When orthorhombic LiAgNaTaTe4 (space group P222, no. 16) is calculated with PBEsol (remark: doubtful), the direction-averaged hole mass mh (harmonic mean) is 0.831 m0.

We ran HSE06 on Mn2Ga5 (space group P4/mbm) (+3.6% biaxial strain in the (110) plane, other dimensions held) and found that its total magnetic moment per atom is 0.99 Bohr magnetons per atom. In experiments on unstrained Mn2Ga5 (P4/mbm), the saturation moment per atom is 0.3871 μB (magnetisation measurement).

We ran HSE06 on orthorhombic Lu5BiSe4 (space group Immm, no. 71) and found that its enthalpy of formation is -1.54 eV/atom.

When MnPtTe (space group R3m) is calculated with HSE06, the total magnetic moment per atom is 0.00 Bohr magnetons per atom.

When rhombohedral Ni2AuIn4 (space group R-3m, no. 166) is calculated with vdW-DF3-opt2, the V/N is 19.8 Å³/atom.

We ran LDA on trigonal ZrSnS2Se2 (space group P3m1, no. 156) (-2.4% biaxial strain in the (0001) plane) and found that its theoretical minimum direct band gap is 1.045 eV.

When Nb7Ni6 (space group R-3m) (at 10 GPa) is calculated with PET-OMat-S (machine-learned potential), the V/N is 13.9 Å³/atom.

When tetragonal V5In4 (space group I4/mmm, no. 139) is calculated with PBEsol, the enthalpy of formation is 0.22 eV/atom.

We ran HSE06 on monoclinic Rh3ReAs4 (space group Pm, no. 6) (-2% biaxial strain in the (001) plane) and found that its theoretical E_gap is 0.00 eV.

When rhombohedral Mg4ZnSe5 (space group R-3m, no. 166) is calculated with r2SCAN+D4, the V/N is 19.8 Å³/atom.

When hexagonal Hf4ScGaN2 (space group P-6m2, no. 187) is calculated with PET-OMat-S (machine-learned potential), the B0 is 130 GPa.

We ran r2SCAN on S (space group Cmcm) (at 6 GPa) and found that its average electron effective mass is 0.47 m0.

We ran r2SCAN+rVV10 on trigonal Sn2Re2Se5Te3 (space group P3m1, no. 156) (at 4 GPa) and found that its a is 3.574 Å, its c-axis length is 25.21 Å, its crystal density is 8.263 g cm⁻³, its mean nearest-neighbour (NN) spacing is 2.682 Å, its shortest Se–neighbor distance in the first coordination shell is 2.536 Å and its largest Se–ligand distance in the first coordination shell is 2.713 Å.

When monoclinic Sn2S3Se (space group C2/m, no. 12) (+2% biaxial strain in the (001) plane) is calculated with r2SCAN+D3(BJ), the average electron effective mass is 0.43 m0.

We ran r2SCAN+rVV10 on orthorhombic C8H6Br2N2 (space group Pca21, no. 29) (remark: doubtful: it includes the strain energy of another functional's geometry) and found that its enthalpy of formation is -0.09 eV/atom.

When tetragonal CrGeAl2 (space group I4/mmm, no. 139) (+3.6% shear strain between [100] and [001]) is calculated with MS-B86bl, the total magnetic moment per atom is 0.00 Bohr magnetons per atom.